YIn2N3 [Immm] | MACE-MPA-0 (machine-learned potential) | VRH shear modulus G 88.10 GPa | E_VRH 221.7 GPa
RuPtNi2Al8 [C2] | PET-OMat-S (machine-learned potential) | VRH shear modulus G 46.29 GPa | E_VRH 118.3 GPa
GaAl2P3 [I-4m2] | PBEsol | VRH shear modulus G 47.95 GPa | E_VRH 121.3 GPa | elastic stiffness coefficient c11 159.7 GPa | elastic stiffness coefficient c12 34.79 GPa | elastic stiffness coefficient c13 64.24 GPa
Al2AsSb [R3m] | PET-OMAD-S (machine-learned potential) | VRH shear modulus G 30.76 GPa | E_VRH 78.11 GPa | elastic stiffness coefficient c11 101.7 GPa | elastic stiffness coefficient c12 34.10 GPa | elastic stiffness coefficient c13 31.41 GPa | elastic stiffness coefficient c33 112.0 GPa
WC [P6_3mc], lattice parameters set to WN values | PET-MAD-S 1.6 (machine-learned potential) | VRH shear modulus G 62.41 GPa | E_VRH 176.1 GPa | elastic stiffness coefficient c11 515.7 GPa | elastic stiffness coefficient c12 203.7 GPa | elastic stiffness coefficient c13 207.6 GPa | elastic stiffness coefficient c33 734.6 GPa [measured: unstrained WC (hexagonal, P-6m2): shear modulus 282 GPa; unstrained WC (simple hexagonal, P-6m2): Young's modulus 696 GPa]
alpha-quartz SiO2 [P3221] | PBE | VRH shear modulus G 44.06 GPa | E_VRH 94.54 GPa | elastic stiffness coefficient c11 83.53 GPa | elastic stiffness coefficient c12 6.19 GPa | elastic stiffness coefficient c13 13.82 GPa [measured: shear modulus 44.3 GPa (295 K, Voigt-Reuss-Hill average of measured elastic constants), Young's modulus 76 GPa (quartz, single crystal, whisker, tensile along whisker axis), C11 86.7 GPa (quartz, single crystal, 293 K), C12 6.98 GPa (α-quartz, 298 K, constant electric field), C13 12 GPa (α-quartz, single crystal, 293 K, ultrasonic)]
Al5GaAs6 [P31m] | r2SCAN | VRH shear modulus G 44.18 GPa | E_VRH 110.8 GPa | elastic stiffness coefficient c11 140.2 GPa | elastic stiffness coefficient c12 50.05 GPa | elastic stiffness coefficient c13 33.93 GPa
cubic GeTe | PET-OMAD-S (machine-learned potential) | VRH shear modulus G 31.52 GPa | E_VRH 78.92 GPa | elastic stiffness coefficient c11 152.6 GPa | elastic stiffness coefficient c12 3.16 GPa | elastic stiffness coefficient c44 16.12 GPa | Poisson's ratio (Hill) 0.252 [measured: GeTe (R3m): shear modulus 20 GPa (resonant ultrasound spectroscopy at room temperature), Young's modulus 50.9 GPa (resonant ultrasound spectroscopy at room temperature), Poisson's ratio 0.27 (resonant ultrasound spectroscopy at room temperature)]
ordered HgSe0.5Te0.5 [P3m1], lattice parameters set to Cd2SeTe values | Stillinger-Weber (force field) | VRH shear modulus G 16.02 GPa | E_VRH 43.13 GPa | elastic stiffness coefficient c11 68.98 GPa | elastic stiffness coefficient c12 37.24 GPa | elastic stiffness coefficient c13 33.80 GPa | elastic stiffness coefficient c33 73.35 GPa
Cd4ZnHgSe2Te4 [P3m1] | PET-OMAD-S (machine-learned potential) | VRH shear modulus G 14.47 GPa | E_VRH 39.13 GPa | elastic stiffness coefficient c11 67.70 GPa | elastic stiffness coefficient c12 33.81 GPa | elastic stiffness coefficient c13 30.02 GPa | elastic stiffness coefficient c33 74.13 GPa
In3As2Sb [Imm2] | PET-OMat-S (machine-learned potential) | VRH shear modulus G 22.11 GPa | E_VRH 56.59 GPa | Poisson's ratio (Hill) 0.280 | empirically estimated Vickers hardness 3.339 GPa | polycrystalline longitudinal sound velocity 3.675 km s⁻¹ | polycrystalline shear wave velocity 2.032 km s⁻¹
CdPbSe2 [R-3m] | PBEsol | VRH shear modulus G 24.77 GPa | E_VRH 65.64 GPa | elastic stiffness coefficient c11 94.07 GPa | elastic stiffness coefficient c12 45.72 GPa | elastic stiffness coefficient c13 48.97 GPa
TaW6 [Fmmm] | EAM (force field) | VRH shear modulus G 140.4 GPa | E_VRH 362.6 GPa
ordered Ge0.5Si0.5C [P6_3mc] | PBE | VRH shear modulus G 164.8 GPa | E_VRH 384.3 GPa | elastic stiffness coefficient c11 433.6 GPa | elastic stiffness coefficient c12 94.39 GPa | elastic stiffness coefficient c13 49.09 GPa
CuH4CoO4 [P-1] | rVV10 | VRH shear modulus G 25.41 GPa | E_VRH 65.95 GPa | highest spin moment of any atom 2.550 μ_B | Poisson's ratio (Hill) 0.298
Sn3CGe2 [I-4m2] | PET-OMat-S (machine-learned potential) | VRH shear modulus G 31.32 GPa | E_VRH 79.62 GPa | elastic stiffness coefficient c11 101.5 GPa | elastic stiffness coefficient c12 32.79 GPa | elastic stiffness coefficient c13 42.78 GPa | elastic stiffness coefficient c33 82.24 GPa
GaAlAsSb [P3m1] | PET-MAD-S 1.6 (machine-learned potential) | VRH shear modulus G 33.98 GPa | E_VRH 85.63 GPa | elastic stiffness coefficient c11 108.7 GPa | elastic stiffness coefficient c12 41.23 GPa | elastic stiffness coefficient c13 26.26 GPa | elastic stiffness coefficient c33 130.6 GPa
ScAlO3 [R-3] | WC | VRH shear modulus G 100.3 GPa | E_VRH 259.3 GPa | elastic stiffness coefficient c11 367.0 GPa | elastic stiffness coefficient c12 171.5 GPa | elastic stiffness coefficient c13 121.0 GPa [measured: ScAlO3 (perovskite, Pnma): shear modulus 140 GPa (isotropic aggregate value)]
Sr4GeBr4 [P-43m] | PET-OMat-S (machine-learned potential) | VRH shear modulus G 4.02 GPa | E_VRH 11.39 GPa | elastic stiffness coefficient c11 30.80 GPa | elastic stiffness coefficient c12 18.75 GPa | elastic stiffness coefficient c44 3.05 GPa | Poisson's ratio (Hill) 0.417
AlPt3 [Pm-3m] | MACE-MPA-0 (machine-learned potential) | VRH shear modulus G 86.42 GPa | E_VRH 230.8 GPa | elastic stiffness coefficient c11 308.3 GPa | elastic stiffness coefficient c12 196.2 GPa | elastic stiffness coefficient c44 115.5 GPa | Poisson's ratio (Hill) 0.335
ordered AlP0.75As0.25 [Amm2], lattice parameters set to Ga4P3As values | PBEsol | VRH shear modulus G 44.10 GPa | E_VRH 113.4 GPa | Poisson's ratio (Hill) 0.286 | polycrystalline longitudinal sound velocity 7.298 km s⁻¹ | polycrystalline shear wave velocity 3.994 km s⁻¹
Na2GeS3 [Cmc2_1] | MACE-MPA-0+D3(BJ) (machine-learned potential) | VRH shear modulus G 11.47 GPa | E_VRH 30.88 GPa | Poisson's ratio (Hill) 0.346 | polycrystalline longitudinal sound velocity 4.474 km s⁻¹ | polycrystalline shear wave velocity 2.170 km s⁻¹ | elastic-constant Debye temperature T_D 250.3 K
Cs2FCl [R-3m] | PET-MAD-S 1.6 (machine-learned potential) | VRH shear modulus G 8.85 GPa | E_VRH 22.90 GPa | elastic stiffness coefficient c11 27.76 GPa | elastic stiffness coefficient c12 11.72 GPa | elastic stiffness coefficient c13 14.87 GPa | elastic stiffness coefficient c33 28.60 GPa
Sr [Im-3m] | PET-OMAD-S (machine-learned potential) | VRH shear modulus G 8.05 GPa | E_VRH 19.63 GPa | elastic stiffness coefficient c11 15.67 GPa | elastic stiffness coefficient c12 9.59 GPa | elastic stiffness coefficient c44 15.09 GPa | Poisson's ratio (Hill) 0.218 [measured: Sr (fcc, Fm-3m): Poisson's ratio 0.28 (polycrystal); Sr (α (A1), Fm-3m): Young's modulus 15.7 GPa (298 K); Sr (α (fcc), Fm-3m): shear modulus 6.2 GPa]